First-principles data

Hf2NbVN4(010) slab [Cm, No. 8], 7.8 Å film by r²SCAN+rVV10 -> theoretical E_gap 0.00 eV
GaAlS3 [R3c, No. 161] by GW (G₀W₀@PBE) -> theoretical E_gap 2.50 eV
rhombohedral BiAlO3 [R3c, No. 161] by HSE06 hybrid DFT -> theoretical E_gap 4.22 eV
La8AsP3Se4 [C2] by HSE06 hybrid DFT -> theoretical E_gap 0.00 eV
Cu2GeS3(100) slab [Imm2, No. 44], 7.5 Å film by HSE06 hybrid DFT -> theoretical E_gap 1.02 eV [measured: bulk Cu2GeS3 (Cc): band gap 1.59 eV (exciton photoluminescence)]
LiBeAs(11-20) slab [P63mc, No. 186], 7.7 Å film by rev-vdW-DF2 -> theoretical E_gap 0.91 eV
Ra2PdO3 [Immm], (001) surface, 20.2 Å film by rMS-RPBEl -> theoretical E_gap 0.23 eV
NbCoAl(010) slab [Pnma, No. 62], 5.8 Å film by HSEsol -> theoretical E_gap 0.00 eV
TaNbW2 [P4mm, No. 99] by r2SCAN meta-GGA -> theoretical E_gap 0.00 eV
In5NAs2Sb2 [Cm] by HSE06 hybrid DFT -> theoretical E_gap 0.00 eV
Zr6Fe7(10-11) slab [R-3m, No. 166], 8.5 Å film by DFT (PBEsol) -> theoretical E_gap 0.00 eV
RbNa2Bi [Fm-3m], (110) surface, 8.5 Å film by HSE06 hybrid DFT (remark: doubtful: the gap is so narrow that the bands may be crossed or inverted) -> theoretical E_gap 0.14 eV
hexagonal Ta2N(11-20) slab [P-31m, No. 162], 10.5 Å film by HSE06 hybrid DFT -> theoretical E_gap 0.00 eV [measured: bulk Ta2N (hexagonal, P63/mmc): band gap 0 eV (metallic, no gap)]
In2AlGa2As4Bi [C2221, No. 20] by HSEsol -> theoretical E_gap 0.17 eV
Ti2RhC(11-20) slab [R-3m, No. 166], 8.9 Å film by SCAN+rVV10 -> theoretical E_gap 0.00 eV
TeO3 [C2/m, No. 12], ultrathin sheet, 2 layers by TASK -> theoretical E_gap 3.89 eV [measured: bulk TeO3 (VF3-type rhombohedral (phase I, beta-TeO3), R-3c): band gap 3.25 eV (powder)]
PtPdCu2 [Fm-3m, No. 225] by DFT (PBEsol) -> theoretical E_gap 0.00 eV
Ti2MoNi(110) slab [P4/mmm, No. 123], 6.6 Å film by DFT (PBEsol) -> theoretical E_gap 0.00 eV
padmaite (PdBiSe) by r2SCAN meta-GGA -> theoretical E_gap 0.00 eV [measured: band gap 0 eV (a metal, no gap)]
Ag4Zn5Al(110) slab [P4/mmm, No. 123], 3.9 Å film by HISS -> theoretical E_gap 0.00 eV
ZrNbMn4(10-10) slab [P-3m1, No. 164], 8.3 Å film by DFT (PBEsol) (remark: doubtful) -> theoretical E_gap 0.00 eV
K4Zn2PbSn [Amm2, No. 38] by PBEsol+D3 -> theoretical E_gap 0.19 eV
EuMoO4 [I41/a], (001) surface, 5.8 Å film by r2SCAN meta-GGA -> theoretical E_gap 0.21 eV
VPt8, thin film exposing the (110) face, about 12 Å thick, with Pd for the outermost Pt by HSE06 hybrid DFT -> theoretical E_gap 0.00 eV